DFT results

| formula | symmetry | theory | bulk modulus [GPa] | experimental value |
|---|---|---|---|---|
| Ta4AuSiC2 | No. 187 | PET-MAD-S 1.6 (machine-learned potential) | 210 | - |
| K2AcSbSe4 | P2/m | PBEsol | 34 | - |
| NaCl-type SrO | - | PET-OMAD-S (machine-learned potential) | 88 | bulk modulus = 91.2 GPa |
| Ge3SeTe2 | Immm | PBEsol | 59 | - |
| Mg5CdZn2O8 | P4/mmm | PBEsol | 160 | - |
| ZnGaSbTe | No. 160 | PET-MAD-S 1.6 (machine-learned potential) | 46 | - |
| Al4BAs3Sb2 | Cm | PET-OMat-S (machine-learned potential) | 66 | - |
| CaNi2PdZn2 | No. 164 | MACE-MPA-0 (machine-learned potential) | 66 | - |
| Ta7Mo | No. 123 | PBEsol | 216 | - |
| Ag8Al | No. 139 | HSE06 | 92 | - |
| V3Ru | Pm-3n | PBEsol | 244 | - |
| RbScC2O6 | No. 148 | HSE06 | 46 | - |
| Ta3W2Ru | Cmm2 | MACE-MPA-0 (machine-learned potential) | 265 | - |
| AgHg2Cu3 | No. 164 | PET-OMat-S (machine-learned potential) | 98 | - |
| LaRu2Ga2B | No. 123 | PBEsol | 152 | - |
| SrSb2HfO6 | No. 146 | MACE-MPA-0 (machine-learned potential) | 45 | - |